Simulation summary

PET-OMat-S (machine-learned potential) run on ilmenite-type lithium niobate finished: volume = 11.6 Å³/atom [experiment: volume = 11.26 Å³/atom (diffraction)]
DFT-LDA run on RhPtPb₄ [I422, No. 97] finished: volume = 21.9 Å³/atom
DFT (PBE) run on ordered In₀.₈Ga₀.₂Bi [I-4m2, No. 119] finished: volume = 38.9 Å³/atom
DFT (PBEsol) run on zincblende aluminum phosphide [F-43m, No. 216] finished: volume = 20.4 Å³/atom
DFT (PBEsol) run on Hf₂TiN₃ [Immm, No. 71] finished: volume = 10.7 Å³/atom
DFT (PBE) run on Al₄P₂AsSb [R3m, No. 160] finished: volume = 23.7 Å³/atom
DFT (PBEsol) run on ordered AlAs₀.₂₅Sb₀.₇₅ [Cm, No. 8] finished: volume = 27.6 Å³/atom
EAM (force field) run on TaFe3 [Fm-3m] finished: volume = 12.1 Å³/atom
RPBE run on cubic aluminum nitride [F-43m, No. 216] finished: volume = 10.8 Å³/atom [experiment: AlN (P63mc): volume = 10.43 Å³/atom (diffraction)]
DFT (PBEsol) run on zincblende Si₀.₅Ge₀.₅ [F-43m, No. 216] finished: volume = 21.3 Å³/atom
SevenNet-0 (machine-learned potential) run on CoCuSi₂ [Pmc2₁, No. 26] (remark: doubtful: it relaxed to a cell whose proportions differ from the given one's by over 8%) finished: volume = 12.6 Å³/atom
DFT (PBEsol) run on Au₃In [Fmmm, No. 69] finished: volume = 17.9 Å³/atom [experiment: Au3In (Pmmn): volume = 17.98 Å³/atom (diffraction)]